Computed values

Within r2SCAN+D3(BJ)-ATM+SOC, the (010) facet of ZrPd2Si2 (Cmc21, orthorhombic) (16.8 Å thick) is found to have a calculated band gap of 0.00 eV.

Within SOGGA, a (110)-oriented film of CaYS2 (parent-cubic {100} orientation, thickness of about 11 Å, with replacement of the outermost calcium by strontium) is found to have a calculated band gap of 0.00 eV.

The (100) facet of IrPdGe2 (Pmn21, orthorhombic) (3.6 Å thick) was studied in HISS+SOC, where its calculated band gap equals 0.00 eV.

Within HSE, the (101) facet of Sc3Ru2Al (P4/mmm, tetragonal) (9.2 Å thick) is found to have a calculated band gap of 0.00 eV.

Within HSEsol, the (10-10) facet of Y3NiCu2Al3 (P-62m, hexagonal) (12.0 Å thick) is found to have a calculated band gap of 0.00 eV.

Within HSE, the (010) facet of SrSn5Te6 (C2/m, monoclinic) (13.5 Å thick) is found to have a calculated band gap of 0.84 eV.

Within HSE, the (100) facet of SrScPd2Al (I-4m2, tetragonal) (6.4 Å thick) is found to have a calculated band gap of 0.00 eV.

Within HISS, Fe3PtNi2 (Pmma, orthorhombic) is found to have a calculated band gap of 0.00 eV.

Within r2SCAN+rVV10, the (100) surface of BaIrNiSi2 (I-4m2) (4.0 Å film) is found to have a calculated band gap of 0.00 eV.

MgCd4S3Te2 (I-4m2, tetragonal) was studied in AM05, where its calculated band gap equals 1.03 eV.

Within HSE, the (010) facet of BaAuSbSe3 (P21/m, monoclinic) (4.1 Å thick) is found to have a calculated band gap of 1.01 eV.

The (11-20) facet of CdZn2STe2 (P3m1, trigonal) (6.4 Å thick) was studied in HSE12, where its calculated band gap equals 2.85 eV.

Within r²SCAN, Ta4SnC2P (P-6m2) is found to have a calculated band gap of 0.00 eV.

Within HSE, Nb4AgSnC2 (P-6m2, hexagonal) is found to have a calculated band gap of 0.00 eV.

Within BEEF-vdW, the (10-10) facet of Cu11Al (P-62m, hexagonal) (11.4 Å thick) is found to have a calculated band gap of 0.00 eV.

The (110) facet of KInSe (Cmcm, orthorhombic) (11.8 Å thick) was studied in HSE, where its calculated band gap equals 0.40 eV.

In4GaTe3Se2 (R3m, rhombohedral) was studied in HSE, where its calculated band gap equals 0.00 eV.

Within HSE, the (11-20) facet of TiVC2 (P63/mmc, hexagonal) (4.5 Å thick) is found to have a calculated band gap of 0.00 eV.

Within HSE, B8As3P5 (Cm, monoclinic) is found to have a calculated band gap of 1.55 eV.

A (001)-oriented film of FeCoNi (thickness: approx. 11 Å, indexing: ordered cell, substitution: Mn for outermost Fe) was studied in HSE, where its calculated band gap equals 0.00 eV.

The (001) facet of Sc2ZnN (Cmcm, orthorhombic) (4.4 Å thick) was studied in optB88-vdW, where its calculated band gap equals 0.00 eV.

Cs2FeF4 (I4/mmm) was studied in PBE0, where its calculated band gap equals 4.36 eV.

The (100) surface of Sr2HfS4 (Pbam) (7.3 Å film) was studied in HSE12s+SOC, where its calculated band gap equals 2.14 eV.

The (10-10) facet of CuIn (P6/mmm, hexagonal) (10.7 Å thick) was studied in WC, where its calculated band gap equals 0.00 eV.

When bulk LaIrGe (tI12 (LaPtSi), I41md) is measured, the band gap is 0 eV (a metal, no gap). The (001) facet of LaIrGe (P213, cubic) (6.5 Å thick) was studied in HSEsol+SOC, where its calculated band gap equals 0.00 eV.

Within HSE, InGaLu2O6 (C2/m, monoclinic) is found to have a calculated band gap of 4.57 eV.

As measured, bulk SiO2 (P42/mnm) has an optical gap of 8.75 eV (single crystal, 290 K, optical absorption threshold). Within HSE, the (101) facet of stishovite (silica) (P42/mnm, tetragonal) (9.0 Å thick) is found to have a calculated band gap of 6.10 eV.

The (10-10) facet of Nb2Ru (P-3m1, trigonal) (3.9 Å thick) was studied in HSE, where its calculated band gap equals 0.00 eV.

Within MN15, LuOBiS2 (P4/nmm, tetragonal) is found to have a calculated band gap of 3.01 eV.

The (100) surface of ScRhCuSi2 (I-4m2) (3.8 Å film) was studied in HISS, where its calculated band gap equals 0.00 eV.

In the lab, Sr2Nb2O7 (Cmc21) shows a band gap of 3.9 eV (layered perovskite). Within r²SCAN, layered perovskite strontium pyroniobate (Cmc21, orthorhombic) is found to have a calculated band gap of 3.16 eV.

An atomically thin sheet of HfZrVS6 (P312, trigonal) (1L nanosheet) was studied in HISS (remark: doubtful: the cells may be in different spin or electronic states, so their differences needn't come from the stated change), where its calculated band gap equals 1.24 eV.